First-principles data

According to r²SCAN+D4, TaNbS4 [No. 59] has an exfoliation energy per unit area of 17.7 meV/Å^2 and an exfoliation energy excluding the vdW contribution of 4.83 meV/Å^2.

According to DFT-r2SCAN, Zr2CdIn3 [No. 65] has a net magnetization of 0.0 Bohr magnetons per atom.

According to DFT-r2SCAN, the (112) facet of AgCuZnGeTe4 [No. 82] (remark: may be polar) has a γ_surf of 0.4 J/m2.

At the PBE0 level, NiAl7W12O48 [No. 1] shows a heat of formation of -2.4 eV/atom.

At the r²SCAN+rVV10 level, the (001) facet of ZrGe2 [No. 63] shows a vacuum work function of 4.3 eV.

At the HSE06, as a correction to r²SCAN+rVV10 level, the (001) facet of scheelite-type BaMoO4 shows a HSE06 ionisation potential (IP) for the lowest-energy facet of 8.01 eV and an electron affinity χ calculated with HSE06 of 2.45 eV.

At the r²SCAN+rVV10 level, K2GeAs2 [Ibam] shows a V/N of 30 Å3/atom. Experiment gives it a volume of 30.58 Å³/atom (diffraction).

According to DFT-r2SCAN, Cu3In3O8 [C2/m] has a net magnetization of 0.0 Bohr magnetons per atom.

According to r²SCAN+U, Li5Ni3Mn2O10 [No. 1] has a net magnetization of 0.0 Bohr magnetons per atom.

According to DFT-r2SCAN, Ta6MoFe [Pm-3] has a net magnetization of 0.0 Bohr magnetons per atom.

At the r²SCAN+rVV10 level, PtPb2 [No. 140] shows an area fraction of {001} facets in the Wulff shape of 0.0 %.

According to r²SCAN+U, Sr3Fe2O5 [No. 71] has a density ρ of 5.18 g/cm³ and a ΔE vs. competing phases of 15 meV atom⁻¹.